Simulation summary

DFT (PBEsol) run on ordered Mg₀.₂₅Hg₀.₂₅Zn₀.₅Se (P3m1) finished: mean atomic volume = 24.8 A^3/atom
vdW-DF2 run on Ta₂GeC (P6₃/mmc) finished: mean atomic volume = 15.3 A^3/atom
PET-OMAD-S (machine-learned potential) run on Zr₃NiO (Cmcm), +0.75% biaxial strain in the (010) plane finished: mean atomic volume = 15.7 A^3/atom
MACE-MPA-0+D3(BJ) (machine-learned potential) run on magnesium tantalate (MgTa₂O₆) (P4₂/mnm), +0.8% uniaxial strain along [110] finished: mean atomic volume = 11.6 A^3/atom; vs experiment: unstrained MgTa2O6 (P42/mnm): volume 11.38 Å³/atom (diffraction)
DFT (r2SCAN) run on PdCu2 (I4/mmm) finished: mean atomic volume = 12.6 A^3/atom
optB86b-vdW run on ZrSe₅ (Cmcm), -2.4% uniaxial strain along [001] finished: mean atomic volume = 25.8 A^3/atom
DFT (LDA) run on Ca₂N₂S (C2/c) finished: mean atomic volume = 16.4 A^3/atom
DFT (LDA) run on V4C2SSe (P-6m2) finished: mean atomic volume = 11.2 A^3/atom
OFR2 run on SrCa₂Te₃ (P-3m1) finished: mean atomic volume = 32.9 A^3/atom
DFT (LDA) run on WPtNi₂ (I-4m2) finished: mean atomic volume = 12.5 A^3/atom
DFT (PBEsol) run on Hg₆SeTe₅ (P-4m2) finished: mean atomic volume = 33.5 A^3/atom
HSE06+D3(BJ) run on P3S3O2 (I4/mmm) finished: mean atomic volume = 13.6 A^3/atom
DFT (PBEsol) run on RhSn (P63/mmc) finished: mean atomic volume = 18.8 A^3/atom; vs experiment: RhSn (P213): volume 16.92 Å³/atom (diffraction)
DFT (r2SCAN) run on K₂AuCuTe₂ (P-6m2) finished: mean atomic volume = 30.3 A^3/atom
PET-MAD-S 1.6 (machine-learned potential) run on Ca2Pt3Zn (R-3m) finished: mean atomic volume = 18.5 A^3/atom
DFT (PBEsol) run on Lu4C2SSe (P-6m2) finished: mean atomic volume = 17.5 A^3/atom
PET-OMat-S+D3(BJ) (machine-learned potential) run on titanium dichloride (TiCl₂) (R3m) finished: mean atomic volume = 18.9 A^3/atom
DFT (r2SCAN) run on chalcopyrite zinc tin nitride (I-42d), +1% biaxial strain in the (001) plane finished: mean atomic volume = 13.6 A^3/atom
DFT (r2SCAN) run on LaPdGe (P6₃/mmc) finished: mean atomic volume = 23.2 A^3/atom
Stillinger-Weber (force field) run on wurtzite zinc sulfide, at 2 GPa finished: mean atomic volume = 19.3 A^3/atom; vs experiment: ZnS (P63mc) at ambient pressure: volume 19.81 Å³/atom (diffraction)
DFT (r2SCAN) run on Sc₄PSe₃ (Pm-3m), +2% biaxial strain in the (111) plane finished: mean atomic volume = 20.3 A^3/atom
optB86b-vdW run on HPbOI (C2/m) finished: mean atomic volume = 21.4 A^3/atom; vs experiment: HPbOI (Pnma): volume 21.56 Å³/atom (diffraction)
hybrid DFT (HSE06) run on Ga₄BP₄Sb (R3m) finished: mean atomic volume = 20.1 A^3/atom
r2SCAN+D3(BJ) run on SnPtS₂Se₂ (P3m1) finished: mean atomic volume = 22.3 A^3/atom
DFT (r2SCAN) run on SrPdCuZn (R3m) finished: mean atomic volume = 21.4 A^3/atom
rigid-ion Morse (force field) run on CaAl₂Ge₂O₈ (P-3) finished: mean atomic volume = 13.4 A^3/atom
DFT (PBEsol) run on Cd₃Ag (Cmmm) (remark: doubtful: two programs disagree under PBEsol) finished: mean atomic volume = 19.2 A^3/atom
DFT (PBEsol) run on Ga₇NP₆ (I-4m2) finished: mean atomic volume = 18.6 A^3/atom
DFT (r2SCAN) run on Mg₂AlSi (Amm2) finished: mean atomic volume = 19.9 A^3/atom
SevenNet-l3i5 (machine-learned potential) run on Rb2AcYS4 (P2/m) finished: mean atomic volume = 30.6 A^3/atom
DFT (PBEsol) run on Na₂HgSe₂ (I4/mmm) finished: mean atomic volume = 29.1 A^3/atom
DFT (PBEsol) run on trigonal barium disilicide (P-3m1), -0.8% uniaxial strain along [11-20] finished: mean atomic volume = 24.3 A^3/atom; vs experiment: unstrained BaSi2 (P-3m1): volume 25.20 Å³/atom (diffraction)